DFT results

LaRu2Si2 in No. 139, As_Si center, on 1 of 10 sublattice sites / r2SCAN meta-GGA / a-axis lattice constant: 4.228 Å / length of lattice vector c: 10.03 Å / average of the 4 shortest interatomic distances from the doping site: 2.433 Å / relative change in mean atomic volume: 0.399 %
CuTi in No. 187 / GGA-PBE / mean density of states in a window of roughly ±0.4 eV centred on EF: 1.079 states/eV per atom
GeN2OSi (010) surface in No. 8, film 7.5 angstroms in thickness / GGA-PBE / computed smallest direct gap: 1.529 eV
O4SiSn, (010)-oriented slab, approximately 9 Å in thickness, {100}-oriented in the parent tetragonal frame, sulfur in place of the outermost oxygen / GGA-PBEsol / ionization potential: 5.51 eV
LiSc2Ga2 in P4/mbm, (100) surface, 13.7 Å film / PET-MAD-S 1.6 (machine-learned potential) / γ_surf: 1.45 J m⁻²
CuGaSe2 in P3m1 / PBE+D3(BJ) / mean density of states in a window of roughly ±0.4 eV centred on EF: 0.201 states/eV per atom
rutile magnesium fluoride in No. 136 / GGA-PBEsol / enthalpy of formation: -3.57 eV/atom; vs measured: formation enthalpy = -1123.4 kJ/mol (298 K)
AgInTe2 in I-42d / SevenNet-l3i5 (machine-learned potential) / average volume per atom: 35.1 Å³ per atom; vs measured: volume = 33.02 Å³/atom (diffraction)
HfZrSi2, (100) film, about 11 Å thick (on the ordered crystal's own axes) / rSCAN / electron work function: 3.72 eV
N6NbTa5 in No. 6 / r2SCAN meta-GGA / a-axis lattice constant: 5.204 Å / lattice constant b: 2.912 Å / length of lattice vector c: 9.014 Å
monoclinic ZrO2 in P21/c, (010) surface, 5.2 Å film / HSE06@PBE / computed VBM–CBM gap: 3.69 eV; vs measured: bulk ZrO2 (monoclinic, P21/c): band gap = 5.83 eV (direct)
Ge2MoSi4W2 in No. 8, Sb_Ge center (next to 1 Mo, 5 Si and 4 W), on 1 of 6 sublattice sites / GGA-PBE / mean density of states in a window of roughly ±0.4 eV centred on EF: 0.200 states/eV per atom
Ag3Pt in Pm-3m, (111) surface, 4.6 Å film / r2SCAN meta-GGA / electron work function: 4.87 eV
Ge2HfSi2Ti (110) surface in No. 22, film 8.6 angstroms in thickness / GGA-PBEsol / γ_surf: 2.15 J m⁻²
Pd2TiZn (110) surface in No. 123, film 4.6 angstroms in thickness / GGA-PBEsol / γ_surf: 1.38 J m⁻²
Ga4Mn in No. 229 / GGA-PBE / a-axis lattice constant: 5.616 Å; vs measured: a = 5.596 Å (cubic PtHg4 type, 300 K, powder X-ray diffraction)